First-principles data

We ran r2SCAN+rVV10 on Mo3 Re1 Se4 Te4 in Pm (+1% strain applied along the [010] axis) and found that its lattice constant a is 5.947 Å, its lattice constant b is 3.417 Å, its unit cell dimension c is 13.65 Å, its density is 7.785 g cm⁻³, its average nearest-neighbour interatomic distance is 2.595 Å and its distance from tellurium to the closest atom in its first coordination shell is 2.711 Å.

When Cr$_6$IrRh in Pm$\bar{3}$ is calculated with r2SCAN meta-GGA, the lattice constant a is 4.596 Å, the density is 10.38 g cm⁻³, the average nearest-neighbour interatomic distance is 2.356 Å, the distance from iridium to the closest atom in its first coordination shell is 2.572 Å and the maximum first-shell bond length around iridium is 2.572 Å.

When Na$_3$Mn$_2$BiO$_6$ in C2 is calculated with r2SCAN meta-GGA, the lattice constant a is 5.798 Å, the lattice constant b is 9.325 Å, the unit cell dimension c is 5.830 Å, the density is 5.489 g cm⁻³, the average nearest-neighbour interatomic distance is 2.065 Å and the cell angle beta (conventional cell) is 111.8 °.

We ran r2SCAN meta-GGA on Ru$_8$Si in I4/mmm (+2.4% [110] uniaxial strain) and found that its lattice constant a is 8.074 Å, its unit cell dimension c is 3.754 Å, its density is 11.36 g cm⁻³, its average nearest-neighbour interatomic distance is 2.615 Å, its distance from ruthenium to the closest atom in its first coordination shell is 2.606 Å and its maximum first-shell bond length around ruthenium is 2.756 Å.

When ordered ZnSe$_{0.5}$Te$_{0.5}$ in R3m (R3m-ordered, unlike-pair fraction 50%) is calculated with HSE06 hybrid DFT, the lattice constant a is 4.191 Å, the unit cell dimension c is 41.04 Å, the density is 5.382 g cm⁻³ and the average nearest-neighbour interatomic distance is 2.518 Å.

We ran r2SCAN meta-GGA on Ru2NiAl2 in I4mm (-1.2% uniaxial strain along [001]) and found that its lattice constant a is 2.969 Å, its unit cell dimension c is 14.47 Å, its density is 8.198 g cm⁻³, its average nearest-neighbour interatomic distance is 2.533 Å, its distance from nickel to the closest atom in its first coordination shell is 2.500 Å and its maximum first-shell bond length around nickel is 2.975 Å.

When C10H12Cl2AgN4O2 in #2 (under 6 GPa) is calculated with r2SCAN+D3(BJ), the lattice constant a is 3.394 Å, the lattice constant b is 6.908 Å, the unit cell dimension c is 11.31 Å, the density is 2.529 g cm⁻³, the average nearest-neighbour interatomic distance is 1.264 Å and the distance from nitrogen to the closest atom in its first coordination shell is 1.320 Å.

When Ti$_5$C$_4$N in Immm is calculated with r2SCAN meta-GGA, the lattice constant a is 3.052 Å, the lattice constant b is 4.307 Å, the unit cell dimension c is 15.26 Å, the density is 4.990 g cm⁻³, the average nearest-neighbour interatomic distance is 2.144 Å and the distance from nitrogen to the closest atom in its first coordination shell is 2.153 Å.

We ran r2SCAN meta-GGA on Ti$_2$Rh$_2$Co$_2$ZnAl in P$\bar{4}$m2 (P$\bar{4}$m2-ordered, unlike-pair fraction 33%) and found that its lattice constant a is 4.276 Å, its unit cell dimension c is 5.749 Å, its density is 8.083 g cm⁻³ and its average nearest-neighbour interatomic distance is 2.571 Å.

When MnRuRhGa in R3m (P = 3 GPa) is calculated with DFT (PBEsol), the lattice constant a is 4.185 Å, the unit cell dimension c is 10.25 Å, the density is 10.53 g cm⁻³, the average nearest-neighbour interatomic distance is 2.554 Å, the distance from ruthenium to the closest atom in its first coordination shell is 2.546 Å and the maximum first-shell bond length around ruthenium is 2.569 Å.

In the lab, ZnTe (F-43m) shows a density of 5.7 g/cm³ (300 K). When ZnTe in P63/mmc is calculated with DFT (PBEsol), the lattice constant a is 4.480 Å, the unit cell dimension c is 6.475 Å, the density is 5.696 g cm⁻³ and the average nearest-neighbour interatomic distance is 2.586 Å.

We ran HSE06 hybrid DFT on BaAs$_2$O$_6$ in C2/c (+1.5% [001] uniaxial strain) and found that its lattice constant a is 7.426 Å, its lattice constant b is 17.75 Å, its unit cell dimension c is 5.077 Å, its density is 4.920 g cm⁻³, its average nearest-neighbour interatomic distance is 1.848 Å and its distance from oxygen to the closest atom in its first coordination shell is 1.653 Å.

When ordered Si$_{0.5}$Ge$_{0.4}$Sn$_{0.1}$ in Imm2 (P = 6 GPa) is calculated with HSE06 hybrid DFT, the lattice constant a is 3.896 Å, the lattice constant b is 3.901 Å, the unit cell dimension c is 27.64 Å, the density is 4.345 g cm⁻³, the average nearest-neighbour interatomic distance is 2.369 Å and the distance from germanium to the closest atom in its first coordination shell is 2.362 Å.

We ran HSE06 hybrid DFT on ZnGaF$_5$ in Immm (+1.5% [100] uniaxial strain) and found that its lattice constant a is 3.767 Å, its lattice constant b is 6.299 Å, its unit cell dimension c is 7.566 Å, its density is 4.256 g cm⁻³, its average nearest-neighbour interatomic distance is 1.888 Å and its distance from fluorine to the closest atom in its first coordination shell is 1.884 Å.

When Ni$_3$Pt$_5$Si$_4$ in I$\bar{4}$2m (I$\bar{4}$2m-ordered, unlike-pair fraction 75%) is calculated with r2SCAN meta-GGA, the lattice constant a is 5.498 Å, the unit cell dimension c is 11.33 Å, the density is 12.25 g cm⁻³ and the average nearest-neighbour interatomic distance is 2.383 Å.

When HfZn$_3$Ga$_3$ in R$\bar{3}$m (-1% isotropic strain within the (0001) plane) is calculated with r2SCAN meta-GGA, the lattice constant a is 5.448 Å, the unit cell dimension c is 14.24 Å, the density is 7.943 g cm⁻³, the average nearest-neighbour interatomic distance is 2.724 Å, the distance from hafnium to the closest atom in its first coordination shell is 2.724 Å and the maximum first-shell bond length around hafnium is 2.848 Å.

In experiments on unstrained MnSn2 (CuAl2 type (C16), I4/mcm), a = 6.65, c = 5.43 Å. We ran r2SCAN meta-GGA on MnSn2 in I4/mcm (+1.2% biaxial strain in the (110) plane) and found that its lattice constant a is 6.765 Å, its unit cell dimension c is 5.722 Å, its density is 7.416 g cm⁻³, its average nearest-neighbour interatomic distance is 2.890 Å, its distance from tin to the closest atom in its first coordination shell is 2.888 Å and its maximum first-shell bond length around tin is 3.626 Å.

We ran r2SCAN meta-GGA on BaLa2FeS5 in I4/mcm (no spin) and found that its lattice constant a is 7.901 Å, its unit cell dimension c is 13.51 Å, its density is 4.971 g cm⁻³ and its average nearest-neighbour interatomic distance is 2.545 Å.

When LaInO3 (Pnma) is measured, a = 5.92, b = 8.2, c = 5.71 Å (polycrystal, 95% dense, powder X-ray diffraction, on the paper's own axes). When perovskite LaInO$_3$ (+1.2% isotropic strain within the (001) plane) is calculated with r2SCAN meta-GGA, the lattice constant a is 6.029 Å, the lattice constant b is 8.357 Å, the unit cell dimension c is 5.667 Å, the density is 7.019 g cm⁻³, the average nearest-neighbour interatomic distance is 2.215 Å and the distance from lanthanum to the closest atom in its first coordination shell is 2.374 Å.

Experiment gives C7H7ClO4 (P-1) a = 3.729, b = 8.243, c = 13.056 Å (single crystal, 120 K, single-crystal diffraction, on the paper's own axes). When C7H7ClO4 in P-1 (at 2 GPa) is calculated with r2SCAN+D3(BJ), the lattice constant a is 3.476 Å, the lattice constant b is 7.916 Å, the density is 1.859 g cm⁻³, the average nearest-neighbour interatomic distance is 1.148 Å, the distance from hydrogen to the closest atom in its first coordination shell is 0.974 Å and the maximum first-shell bond length around hydrogen is 1.082 Å.

When Na$_6$Bi$_2$SC$_4$O$_{16}$ in Fd$\bar{3}$ is calculated with r2SCAN meta-GGA, the lattice constant a is 14.36 Å, the density is 3.999 g cm⁻³ and the average nearest-neighbour interatomic distance is 1.624 Å.

We ran r2SCAN meta-GGA on CaLaSe2 in P4/mmm (+1.5% biaxial strain in the (001) plane) and found that its lattice constant a is 4.329 Å, its unit cell dimension c is 6.019 Å, its density is 4.960 g cm⁻³, its average nearest-neighbour interatomic distance is 3.010 Å, its distance from calcium to the closest atom in its first coordination shell is 3.010 Å and its maximum first-shell bond length around calcium is 3.061 Å.

We ran r2SCAN meta-GGA on NiIn$_5$ in Pmma and found that its lattice constant a is 8.700 Å, its lattice constant b is 4.248 Å, its unit cell dimension c is 7.256 Å, its density is 7.837 g cm⁻³, its average nearest-neighbour interatomic distance is 2.737 Å and its shortest Ni nearest-neighbor distance is 2.595 Å.

When CrP$_2$Se$_6$ in R3 (-3% isotropic strain within the (0001) plane) is calculated with r2SCAN+rVV10, the lattice constant a is 5.973 Å, the unit cell dimension c is 20.28 Å, the density is 4.674 g cm⁻³, the average nearest-neighbour interatomic distance is 2.224 Å, the distance from phosphorus to the closest atom in its first coordination shell is 2.187 Å and the maximum first-shell bond length around phosphorus is 2.192 Å.

When TiMnAu$_6$ in C2/m is calculated with r2SCAN meta-GGA, the lattice constant a is 8.993 Å, the lattice constant b is 4.112 Å, the unit cell dimension c is 8.263 Å, the density is 15.72 g cm⁻³, the average nearest-neighbour interatomic distance is 2.855 Å and the cell angle beta (conventional cell) is 117.3 °.

In the lab, TiAl (tetragonal P4/mmm) shows a = 2.831, c = 4.067 Å (phase in multiphase Ta-doped Ti-Al alloy, XRD Rietveld refinement). In the lab, unstrained TiAl (γ, tetragonal, P4/mmm) shows a density of 3.84 g/cm³. When γ-TiAl (-1% [001] uniaxial strain) is calculated with r2SCAN meta-GGA, the lattice constant a is 2.820 Å, the unit cell dimension c is 4.021 Å, the density is 3.886 g cm⁻³, the average nearest-neighbour interatomic distance is 2.820 Å, the distance from aluminum to the closest atom in its first coordination shell is 2.820 Å and the maximum first-shell bond length around aluminum is 2.832 Å.

We ran r2SCAN+D3(BJ) on NbW$_3$Se$_7$Te in P3m1 and found that its lattice constant a is 3.356 Å, its unit cell dimension c is 26.39 Å, its density is 8.547 g cm⁻³, its average nearest-neighbour interatomic distance is 2.562 Å, its distance from niobium to the closest atom in its first coordination shell is 2.557 Å and its maximum first-shell bond length around niobium is 2.769 Å.

We ran DFT (PBEsol) on Fe$_5$BGe$_2$ in I4/mcm and found that its lattice constant a is 8.820 Å, its unit cell dimension c is 4.470 Å, its density is 8.315 g cm⁻³, its average nearest-neighbour interatomic distance is 2.226 Å, its distance from iron to the closest atom in its first coordination shell is 2.173 Å and its maximum first-shell bond length around iron is 2.364 Å.

When Ni$_3$PtCu in R3m (P = 2.5 GPa) is calculated with r2SCAN meta-GGA, the lattice constant a is 2.595 Å, the unit cell dimension c is 30.59 Å, the density is 12.14 g cm⁻³, the average nearest-neighbour interatomic distance is 2.478 Å and the average distance from the Ni site to its 12 nearest neighbors is 2.554 Å.

We ran HSE06 hybrid DFT on CdSrBa2Te4 in P2/m, No. 10 and found that its lattice constant a is 8.260 Å, its lattice constant b is 4.730 Å, its unit cell dimension c is 8.304 Å, its density is 5.373 g cm⁻³ and its average nearest-neighbour interatomic distance is 3.278 Å.

In the lab, La2GeI2 (3-layer polytype, R-3m) at ambient pressure shows a = 4.465, c = 32.591 Å (diffraction). When La$_2$GeI$_2$ in R$\bar{3}$m (P = 8 GPa) is calculated with rev-vdW-DF2, the lattice constant a is 4.205 Å, the unit cell dimension c is 30.34 Å, the density is 6.480 g cm⁻³, the average nearest-neighbour interatomic distance is 3.038 Å, the distance from iodine to the closest atom in its first coordination shell is 3.166 Å and the maximum first-shell bond length around iodine is 3.166 Å.

When HfNiGa in P-62m (+3% uniaxial strain along [0001]) is calculated with r2SCAN meta-GGA, the lattice constant a is 6.735 Å, the unit cell dimension c is 3.476 Å, the density is 11.20 g cm⁻³, the average nearest-neighbour interatomic distance is 2.550 Å, the distance from gallium to the closest atom in its first coordination shell is 2.456 Å and the maximum first-shell bond length around gallium is 2.538 Å.